Calculated properties

Within rVV10, orthorhombic silicon disulfide is found to have a lattice parameter a of 5.475 Å, a b lattice parameter of 9.491 Å and a length of lattice vector c of 5.599 Å. In the lab, it shows a = 5.564 Å (structure determination, on the paper's own axes).

Within PBE+D3, LiBa₄Ga₅Se₁₂ (P4̄2₁c, tetragonal) is found to have a calculated direct gap Eg^dir of 1.88 eV.